| crystal | space group | system | functional | remark | result | experiment |
|---|---|---|---|---|---|---|
| TaVO4 | I-4m2, #119 | -2% equibiaxial strain in (110) | DFT (PBEsol) | - | near-Fermi-level density of states (DOS, window half-width ≈ 0.2 eV) 0.539 states/eV per atom; spin polarization P close to the Fermi level 91.37 %; largest local spin magnetic moment μ_spin 1.737 μ_B; E_strained − E_unstrained 5.953 meV per atom; avg. in-plane stress (+ = tension) -3.390 GPa | - |
| GaInNSb | Pmm2, #25 | - | DFT (PBEsol) | - | near-Fermi-level density of states (DOS, window half-width ≈ 0.2 eV) 0.291 states/eV per atom; avg. Fermi velocity vF 7.401 10⁵ m/s | - |
| NiMnAs | Pmm2, #25 | - | MACE-MPA-0 (machine-learned potential) | - | atomic volume 13.6 Å^3/atom | - |
| Hf2LaKO6 | Fm-3m, #225 | under 12 GPa | r2SCAN+D3(BJ) | - | atomic volume 13.0 Å^3/atom | - |
| Pb2STe | Pm, #6 | - | DFT (PBE) | - | directionally averaged hole effective mass (harmonic mean) 0.174 mₑ | - |
| NiAs-type MoN | - | +1.5% uniaxial strain parallel to [11-20] | DFT (PBE) | - | atomic volume 10.2 Å^3/atom | unstrained MoN (P63mc): volume 10.01 Å³/atom (diffraction) |
| YScIn2Al2N6 | P3m1 | - | PET-OMAD-S+D3(BJ) (machine-learned potential) | - | atomic volume 10.9 Å^3/atom | - |
| K2NiF4-type SnSr2O4 | I4/mmm, #139 | -1.6% equibiaxial strain in (110) | DFT (r2SCAN) | - | me* 0.37 mₑ | - |
| Co2IrTa | P4/mmm, #123 | - | MS2 | - | atomic volume 12.7 Å^3/atom | - |
| HgTe | F-43m, #216 | - | PET-MAD-S 1.6 (machine-learned potential) | without LO-TO splitting | maximum zone-center phonon frequency (no LO-TO splitting) 98 cm⁻¹ | HgTe (zinc blende, F-43m): highest zone-centre phonon 116 cm⁻¹ (film, 1.5 K, resonant Raman scattering) |
| Sn4CdSSe4 | Imm2, #44 | - | DFT (PBE) | - | density 5.584 g/cm3; mean nearest-neighbour (NN) spacing 2.766 Å; unit-cell edge length a 4.264 Å; b 29.55 Å; lattice parameter c 4.415 Å; average of the 4 shortest interatomic distances from the Sn site 2.952 Å | - |
| CrLaSb3 | Pbcm, #57 | - | DFT (PBE) | - | total magnetic moment per atom 0.48 μ_B/atom | saturation moment per atom 0.324 μB (single crystal, SQUID magnetization) |
| MgSn3O4 | P4mm | at 3 GPa | DFT (PBE) | - | unit-cell edge length a 5.401 Å; lattice parameter c 4.592 Å; density 5.510 g/cm3; mean nearest-neighbour (NN) spacing 2.084 Å; average of the 4 shortest interatomic distances from the Mg site 2.000 Å | - |
| Ta3VO10 | P4mm | - | DFT (PBEsol) | - | density 4.987 g/cm3; mean nearest-neighbour (NN) spacing 1.854 Å; unit-cell edge length a 5.169 Å; lattice parameter c 9.394 Å; average of the 5 shortest interatomic distances from the V site 1.804 Å | - |
| Ni2La3 | R-3, #148 | - | DFT (PBEsol) | - | near-Fermi-level density of states (DOS, window half-width ≈ 0.4 eV) 1.055 states/eV per atom | - |
| cubic In2CdS4 | - | lattice parameters set to MgIn2S4 values | DFT (PBEsol) | - | me* 0.12 mₑ | unstrained In2CdS4 (Fd-3m): electron mass 0.19 m_e (single crystal, density-of-states mass from Seebeck and Hall measurements) |
| PdPtCo2 | Cmmm, #65 | - | DFT (LDA) | - | near-Fermi-level density of states (DOS, window half-width ≈ 0.2 eV) 1.282 states/eV per atom; avg. Fermi velocity vF 3.050 10⁵ m/s; spin polarization P close to the Fermi level -68.57 %; largest local spin magnetic moment μ_spin 1.843 μ_B | - |
| LiC | Immm, #71 | +1.5% equibiaxial strain in (001) | PBE+D3(BJ) | without LO-TO splitting | maximum zone-center phonon frequency (no LO-TO splitting) 1859 cm⁻¹ | unstrained LiC (Immm): highest zone-centre phonon 1872 cm⁻¹ (powder, Raman at room temperature) |
| α-cristobalite-like CO2 | - | - | PW91 | - | theoretical direct gap Eg,dir 6.529 eV | - |
| Cu2SSe | P-6m2 | - | WC | - | near-Fermi-level density of states (DOS, window half-width ≈ 0.4 eV) 0.346 states/eV per atom | - |
| CdMnTe2 | Cm | - | DFT (PBEsol) | - | atomic volume 31.7 Å^3/atom | - |
| Ag2SrSi2 | I4/mmm, #139 | -2% equibiaxial strain in (001) | PET-OMAD-S (machine-learned potential) | without LO-TO splitting | maximum zone-center phonon frequency (no LO-TO splitting) 414 cm⁻¹ | - |
| Ga3AuCo | P3m1, #156 | lattice parameters set to CoAuAl3 values | DFT (PBEsol) | - | near-Fermi-level density of states (DOS, window half-width ≈ 0.2 eV) 0.239 states/eV per atom | - |
| rutile GeO2 | P42/mnm | - | DFT (PBE) | - | density 5.959 g/cm3; mean nearest-neighbour (NN) spacing 1.898 Å; unit-cell edge length a 4.480 Å; lattice parameter c 2.905 Å; average of the 6 shortest interatomic distances from the Ge site 1.914 Å | density 6.239 g/cm³ (tetragonal, 298 K), a = 4.395, c = 2.852 Å (argutite (tetragonal)) |
| PtSn2VS8 | - | 2D sheet, biaxially strained in plane by +1.6% | DFT (r2SCAN) | - | largest local spin magnetic moment μ_spin 1.036 μ_B | - |
| BiIn2Au3 | C2/m, #12 | - | WC | - | near-Fermi-level density of states (DOS, window half-width ≈ 0.2 eV) 0.375 states/eV per atom | - |
| Pt2YSi2 | I4/mmm, #139 | - | MACE-MPA-0 (machine-learned potential) | - | atomic volume 17.3 Å^3/atom | - |
| PbAl2ZrO6 | P4/mmm | - | HSE06@PBE | - | theoretical direct gap Eg,dir 4.082 eV | - |
| V2AlO5 | Cmcm | - | DFT (r2SCAN) | - | total magnetic moment per atom 0.38 μ_B/atom | - |
| ZnCoTe2 | Pmmm | - | DFT (PBEsol) | doubtful | near-Fermi-level density of states (DOS, window half-width ≈ 0.4 eV) 0.967 states/eV per atom | - |
| TaNbC2 | P4/mmm | on the lattice of TaNbN2 | DFT (PBEsol) | doubtful | avg. Fermi velocity vF 8.988 10⁵ m/s | - |
| NbY3O7 | Cmmm, #65 | - | DFT (r2SCAN) | doubtful | me* 0.90 mₑ | - |